C5H5N9O6 (P-1): calculated and measured properties

### Volume
| source | value | notes |
|---|---|---|
| r2SCAN+rVV10 | 10.16 Å³/atom | calculated |
| expt. | 10.58 Å³/atom | 107 K, diffraction |